Calculated properties

Within DFT-PBEsol, SrTiF6 [No. 166] (-0.75% biaxial strain in the (0001) plane) (remark: without LO-TO splitting) is found to have a highest zone-center phonon of 624 cm-1. Within DFT-HSE06, MnFeB2 [No. 38] (remark: without LO-TO splitting) is found to have a highest zone-center phonon of 776 cm-1. Within GFN1-xTB (tight binding), In3Al2P3As2 [Imm2] (remark: without LO-TO splitting) is found to have a highest zone-center phonon of 393 cm-1. Within DFT-r2SCAN, Zr3Cu2 [I4/mmm] (remark: without LO-TO splitting) is found to have a highest zone-center phonon of 225 cm-1. Within DFT-r2SCAN, Ca4AuCu [No. 97] (+2% biaxial strain in the (001) plane, other dimensions held) (remark: without LO-TO splitting) is found to have a highest zone-center phonon of 184 cm-1. Within DFT-PBEsol, K2Na2SSe [No. 99] (remark: without LO-TO splitting) is found to have a highest zone-center phonon of 229 cm-1. Within DFT-r2SCAN, YNiAgZn [R3m] (remark: without LO-TO splitting) is found to have a highest zone-center phonon of 209 cm-1. Within PET-OMAD-S (machine-learned potential), TaNb2 [No. 63] (remark: without LO-TO splitting) is found to have a highest zone-center phonon of 202 cm-1. Hf2WAl3 [No. 166] was studied in SG4 (remark: without LO-TO splitting), where its highest zone-center phonon equals 494 cm-1. SiN2 [No. 205] was studied in DFT-PBEsol (remark: without LO-TO splitting), where its highest zone-center phonon equals 1023 cm-1. Fe2Pd3Au [No. 123] was studied in DFT-PBEsol (remark: without LO-TO splitting), where its highest zone-center phonon equals 255 cm-1. GaBAsSb [No. 25] was studied in DFT-PBEsol (remark: without LO-TO splitting), where its highest zone-center phonon equals 561 cm-1. Within DFT-r2SCAN, AlSb [P42/mnm] (-0.5% uniaxial strain along [110]) (remark: without LO-TO splitting) is found to have a highest zone-center phonon of 334 cm-1. Experimentally, unstrained AlSb (F-43m) has a highest zone-centre phonon of 319 cm⁻¹ (infrared reststrahlen reflectivity). Within r2SCAN+rVV10, MnSnS4 [P2/m] (+3% shear strain between [010] and [001]) (remark: without LO-TO splitting) is found to have a highest zone-center phonon of 357 cm-1. Within MACE-MPA-0 (machine-learned potential), AgCuMgSnTe4 [No. 82] (+2% uniaxial strain along [001], other dimensions held) (remark: without LO-TO splitting) is found to have a highest zone-center phonon of 220 cm-1. Within MACE-MPA-0 (machine-learned potential), TiPtZnIn [No. 216] (remark: without LO-TO splitting) is found to have a highest zone-center phonon of 178 cm-1.